Computed values

When Fe$_3$Co$_4$Si$_2$ [No. 164] is calculated with SevenNet-l3i5 (machine-learned potential), the volume is 11.0 Å³/atom.
When Mn2Ga5 [P4/mbm] (-1.5% biaxial strain in the (001) plane) is calculated with DFT (PBEsol) (remark: doubtful), the energy relative to the unstrained cell is 6.084 meV/atom.
When BaMg$_2$AsBi [No. 8] (Cm-type order, 61% pairs of dissimilar atoms) is calculated with PET-OMat-S (machine-learned potential), the transverse speed of sound in a polycrystal is 2.145 km/s and the elastic Debye temperature is 224.5 K.
We ran DFT (PBEsol) on U$_2$Co$_3$Si [No. 194] (ε$_{biax}$ = +3.6% in the (0001) plane, all other strains zero) and found that its mean distance to the nearest neighbour is 2.489 Å, its shortest distance from Co to its first shell of neighbours is 2.397 Å and its longest distance from Co to its first shell of neighbours is 2.932 Å.
We ran HSE06+D3 on C2Cl4N3P [Cmcm] and found that its theoretical smallest direct gap is 4.968 eV and its hole mass (harmonic mean over directions) is 1.851 m_e.
Experimentally, unstrained Ni3Co (alloy, Fm-3m) has an ordered moment of 1.9 μB (for Co, neutron diffuse scattering). We ran HISS on Ni3Co [P63/mmc] (+2.4% biaxial strain in the (0001) plane) (remark: doubtful: the run may have ended in a false, metastable or unconverged electronic or spin state) and found that its density of states within about 0.2 eV of the Fermi level is 0.296 states/eV per atom, its spin polarisation near the Fermi level is -31.37 % and its largest spin moment on one atom is 2.031 μB.
We ran vdW-DF on CsBrCl$_2$ [No. 194] ((0001) in-plane biaxial strain of +1%) (remark: doubtful) and found that its hole mass (harmonic mean over directions) is 2.419 m_e.
As measured, CNI (R3m) has a formation enthalpy of 39.71 kcal/mol (298 K). We ran SevenNet-0+D3(BJ) (machine-learned potential) on C$_3$I$_3$N$_3$ [No. 167] and found that its formation energy is 0.12 eV/atom.
We ran DFT (PBEsol) on Li$_2$BeSiTe$_4$ [No. 1] and found that its formation energy is -0.36 eV/atom.
When W$_5$Se$_8$ [No. 12] is calculated with DFT (r2SCAN), the volume is 19.8 Å³/atom.
When Sr$_2$RuO$_4$ [No. 139] (under an applied pressure of 15 GPa) is calculated with HSEsol, the theoretical band gap is 0.00 eV.
We ran DFT (PBEsol) on KLaSn$_2$O$_6$ [No. 121] ((001) in-plane biaxial strain of -2%) (remark: doubtful) and found that its hole mass (harmonic mean over directions) is 1.388 m_e.